First-principles data

Within r2SCAN, Y3RuZn3Ge2 in P-62m is found to have a ρ of 6.736 g cm⁻³, a nearest-neighbor distance averaged over all atoms of 2.719 Å, a unit-cell parameter a of 6.937 Å, a lattice constant c of 4.195 Å and a ⟨d⟩ from the Zn site to its 6 NNs of 2.730 Å.
Within PBEsol, orthorhombic FePt₃Ni₂ in Cmmm, no. 65 is found to have a wavenumber of the lowest-lying optical phonon at the Brillouin zone centre (negative if imaginary) of 103.7 1/cm.
tetragonal NiMo₅Ir₂ in P4̄m2, no. 115 (on the lattice of TiMo5Ir2) was studied in PBEsol, where its theoretical bandgap energy equals 0.00 eV.
rhombohedral Nb₂TiTa₂C₅ in R3m, no. 160 was studied in SevenNet-l3i5 (machine-learned potential), where its K0 equals 290 GPa.
Within PET-OMat-S+D3(BJ) (machine-learned potential), monoclinic Ga₂AlAs₃ in Cm, no. 8 is found to have a volume per atom of 22.9 Å³ per atom.
monoclinic C₅H₈Te₃ in C2/c, no. 15 was studied in DD-r²SCANH, where its theoretical min. direct gap equals 2.209 eV.
monoclinic Ga₂Al₈P₄Sb₅As in C2, no. 5 was studied in HSE06, where its minimum distance from Ga to its nearest neighbors equals 2.440 Å and its first-shell Ga bond distance (max.) equals 2.612 Å.
Within PBEsol, orthorhombic TiGeO₄ in Cmmm, no. 65 (on the lattice of SnGeO4) is found to have a Debye temperature derived from elastic moduli of 694.0 K.
orthorhombic Mn₂Co₃Ga in Cmmm, no. 65 was studied in PBEsol+DMFT, where its largest local d moment surviving at long times in the paramagnet equals 3.190 μB and its maximum instantaneous local moment of a d shell equals 3.426 μB.
monoclinic In₂Ga₄Te₅Se in Cm, no. 8 was studied in PET-MAD-S 1.6+D3(BJ) (machine-learned potential), where its wavenumber of the lowest-lying optical phonon at the Brillouin zone centre (negative if imaginary) equals 41.67 1/cm.
Within PBEsol, B6As5Sb in Cm (remark: doubtful) is found to have an electron effective mass m* of 0.29 m_e.
chalcopyrite MgGeP₂ (at 1.5 GPa) was studied in HSE06, where its theoretical min. direct gap equals 2.067 eV. As measured, MgGeP2 (sphalerite, F-43m) at ambient pressure has a band gap of 2.0 eV.
Within r2SCAN, tetragonal BaRu₂SiP in I4mm, no. 107 is found to have a volume per atom of 20.2 Å³ per atom.
Within PBEsol, rhombohedral CoAgAu₅ in R3m, no. 160 is found to have a net magnetic moment μ of 0.26 μB/atom.
Within PBEsol, trigonal NaLiNb₂Te₄ in P3̄m1, no. 164 (remark: doubtful) is found to have a mean electronic dielectric constant ε∞ of 14.82 and a n_avg (long-wavelength limit, mean over directions) of 3.849.
NaCl-type SnSe was studied in rev-vdW-DF2, where its K0 equals 51 GPa. Experiment gives SnSe (GeS-type orthorhombic (Phase I), Pnma) a bulk modulus of 39.8 GPa (powder, 300 K, EOS fit to synchrotron XRD P-V data).
triclinic MnBiAsO₅ in P1̄, no. 2 was studied in PBEsol, where its net magnetic moment μ equals 0.00 μB/atom.
Within MS-B86bl, BaLaN in P4/nmm (remark: doubtful: it includes the strain energy of another functional's geometry) is found to have a heat of formation of -0.69 eV/atom.
Within HSE12+SOC, trigonal Sn₃Ge₂Pb₇ in P3m1, no. 156 is found to have a theoretical bandgap energy of 0.00 eV.
Within r²SCAN+D3(BJ), tetragonal Bi₃Se₃O₂ in I4/mmm, no. 139 (at 4 GPa) is found to have a volume per atom of 21.4 Å³ per atom.
Within PBEsol, trigonal Sc₃Ag₂Cu in P3̄m1, no. 164 is found to have a K0 of 94 GPa.
Within PBEsol, ZnTiCl6 in Fm-3m is found to have a K0 of 47 GPa.
tetragonal CSe₂ in P4₂/mnm, no. 136 (started as P41212) was studied in SevenNet-0 (machine-learned potential) (remark: doubtful: it includes the strain energy of another functional's geometry), where its heat of formation equals 0.67 eV/atom.
hexagonal CsIrS₂ in P6₃/mmc, no. 194 was studied in BEEF-vdW, where its theoretical min. direct gap equals 1.397 eV.
Within r2SCAN, tetragonal MnGa₂ in P4/mmm, no. 123 is found to have a heat of formation of -0.16 eV/atom.
tetragonal Ca₂CrO₄ in I4/mmm, no. 139 was studied in PBEsol, where its volume per atom equals 11.4 Å³ per atom.
Within PBEsol, Lu2ZnNi2 in Immm (-4.5% uniaxial strain along [100]) is found to have a theoretical bandgap energy of 0.00 eV.
triclinic C₄H₅N₃O₂ in P1, no. 1 was studied in PET-OMat-S+D3(BJ) (machine-learned potential), where its volume per atom equals 9.4 Å³ per atom. Experimentally, it has a volume of 9.69 Å³/atom (105 K, diffraction).
cubic Pb₂FeH₆ in Fm3̄m, no. 225 was studied in LDA, where its K0 equals 62 GPa.
monoclinic La₅YAs₆ in C2/m, no. 12 was studied in HSE06, where its theoretical bandgap energy equals 0.00 eV.
Within PBEsol, trigonal Ti₅Mo₄ in P3̄m1, no. 164 (+2.4% biaxial strain in the (10-10) plane) is found to have a DOS near EF (about ±0.2 eV) of 1.279 states/eV per atom, a total energy per atom referenced to zero strain of 9.024 meV/atom and a mean in-plane stress σ∥ (positive = tensile) of 3.498 GPa.
tetragonal LiLuCl₄ in I4₁/a, no. 88 was studied in mBEEF, where its volume per atom equals 22.5 Å³ per atom.